Calculated properties

Calculations on CaSr in Pmma, no. 51 with r2SCAN yield a volume of 50 Å³/atom. Calculations on a sheet of β-GaS in P63/mmc (1 layer) with optB86b-vdW yield a computed band gap of 2.5 eV. In experiments on GaS (2H hexagonal, P63/mmc), the band gap is 2.7 eV (few layers, 5 layers, spectroscopic imaging ellipsometry). Calculations on Al3In in I4/mmm with PBEsol yield a density of states within about 0.4 eV of the Fermi level of 0.463 states/eV per atom. With PBEsol, we obtain for the (001) surface of CoCrSi2 in P21 (9.0 Å film) a surface energy of 2.5 J/m2. With PBEsol, we obtain for the (11-20) surface of CoPdNi in P3m1 (3.9 Å film) a surface energy of 2.3 J/m2. Calculations on Ga3PAsSb in P3m1, no. 156 with PET-MAD-S 1.6+D3(BJ) (machine-learned potential) yield a volume of 23 Å³/atom. Calculations on TiCl4 in P2/c, no. 13 with PBE+D3(BJ) yield a lattice constant a of 6.108 Å, a lattice constant b of 7.216 Å, a lattice constant c of 5.912 Å, a density of 2.540 g/cm³, a mean distance to the nearest neighbour of 2.256 Å and a β of the conventional cell of 107.9 °. When TiCl4 (phase not stated) is measured, the density is 2.06 g/cm³. With r2SCAN, we obtain for WSi3C4 in P3m1 a density of states within about 0.4 eV of the Fermi level of 0.178 states/eV per atom. With RPBE, we obtain for the neutral N interstitial (N_i) in Pd in Fm-3m, no. 225 (27-atom cell, from the pure elements) (remark: doubtful: it includes the strain energy of another functional's geometry) a defect formation energy of 2.2 eV. With PBEsol, we obtain for Sc at the Ti position (Sc_Ti) in NiTiSi2 in P4/mmm, no. 123 (1 in 8) a lattice constant a of 3.774 Å, a lattice constant c of 3.533 Å, a mean distance from the doped site to its 12 nearest neighbours of 2.652 Å and a change in volume per atom of 1.214 %. Calculations on a (010)-oriented MoW surface in Cmmm, no. 65 (13.5 Å film) with PBEsol (remark: doubtful: it includes the strain energy of another functional's geometry) yield a surface energy of 3.3 J/m2. With SCAN, we obtain for fluorite-type ScH2 in Fm-3m, no. 225 a density of states within about 0.4 eV of the Fermi level of 0.218 states/eV per atom. Calculations on Cu at the Cd position (Cu_Cd) in ZnCdMg2O4 in R3m, no. 160 (1 in 4) with PBE yield a lattice constant a of 3.089 Å, a lattice constant c of 30.73 Å, a mean distance from the doped site to its 6 nearest neighbours of 2.251 Å and a change in volume per atom of -1.434 %. With PET-OMAD-S (machine-learned potential), we obtain for a (10-10)-oriented AlNbHfC surface in P-3m1, no. 164 (8.3 Å film) a surface energy of 2.5 J/m2. Calculations on Fe at the Co position (Fe_Co) in Co2PBr in P-6m2, no. 187 (25% Fe) with PBE yield a density of states within about 0.4 eV of the Fermi level of 0.857 states/eV per atom, a spin polarisation near the Fermi level of -24.83 % and a largest spin moment on one atom of 2.082 μB. Calculations on a neutral Al vacancy (site 3 of 3) in MgAl2 in Cmmm (36-atom cell) with r2SCAN yield a density of states within about 0.4 eV of the Fermi level of 0.395 states/eV per atom. Calculations on CsI3 in Pnma, no. 62 with PBE yield a computed smallest direct gap of 1.892 eV. As measured, it has a band gap of 1.79 eV (single crystal). With PBE, we obtain for a neutral Rb vacancy in CsRb in P4/mmm (32-atom cell) a mean outward shift of the defect site's first shell of neighbours of -0.026 Å and a largest shift of a host atom of 0.172 Å. Calculations on a neutral Se-site vacancy (V_Se) (site 4 of 4) in W2NbTaSe8 in Pmm2, no. 25 (24-atom cell) with rev-vdW-DF2 (remark: doubtful) yield a density of states within about 0.4 eV of the Fermi level of 0.454 states/eV per atom. Calculations on a neutral Zr vacancy in alpha-Zr in P63/mmc (36-atom cell) with LAK yield a density of states within about 0.4 eV of the Fermi level of 0.877 states/eV per atom. Calculations on a (111)-oriented Ag2Ru surface in Fm-3m, no. 225 (3.6 Å film) with PET-OMat-S (machine-learned potential) yield a surface energy of 0.8 J/m2. Calculations on a neutral native Mg interstitial (Mg_i) in Cu3Mg3As4 in P-43m, no. 215 (40-atom cell, from the pure elements) with PBE yield a defect formation energy of -2.2 eV. With PBEsol, we obtain for the (10-10) surface of wurtzite GaAs in P63mc (10.4 Å film) an ionization energy of 4.9 eV. Measurements on GaAs (F-43m) find an ionisation energy of 5.47 eV (vacuum-cleaved surface). Calculations on Bi2SbAsSeTe5 in Pm with PBE+D3(BJ) yield a density of 7.181 g/cm³, a mean distance to the nearest neighbour of 2.951 Å, a lattice constant a of 7.320 Å, a lattice constant b of 4.223 Å, a lattice constant c of 10.24 Å and a β of the conventional cell of 103.4 °. With PBE, we obtain for Li2NaN3C3O3 in Cm, no. 8 a volume of 13 Å³/atom. Calculations on a (10-10)-oriented slab of ZnTe (about 7 Å thick, with Se for the outermost Te) with PBE+D3(BJ) yield an ionization energy of 5.7 eV. Calculations on a 2D form of BiSb3S3Te3 in Cm, no. 8 (2 layers) with LDA yield a computed smallest direct gap of 0.350 eV. With PBE0@PBE, we obtain for a neutral Se-site vacancy (V_Se) in a sheet of WSeTe (36-atom cell) (remark: doubtful) an ionization energy of 5.9 eV. Calculations on GaAlO3 in R3c, no. 161 with PBE yield a hole mass (harmonic mean over directions) of 1.488 m_e. With optB86b-vdW, we obtain for a (11-20)-oriented ZnBeO2 surface in P3m1, no. 156 (4.5 Å film) a computed smallest direct gap of 2.627 eV. Calculations on a neutral Ge vacancy (site 4 of 4) in Ge7Si3 in Imm2 (30-atom cell) with PBEsol yield a mean outward shift of the defect site's first shell of neighbours of -0.445 Å and a largest shift of a host atom of 0.504 Å. With r2SCAN, we obtain for a (10-11)-oriented CdIr4 surface in R-3m, no. 166 (9.5 Å film) a mean distance to the nearest neighbour of 2.651 Å, a distance between the film's outermost nuclei of 8.671 Å and a shortest distance between two atoms of 2.590 Å.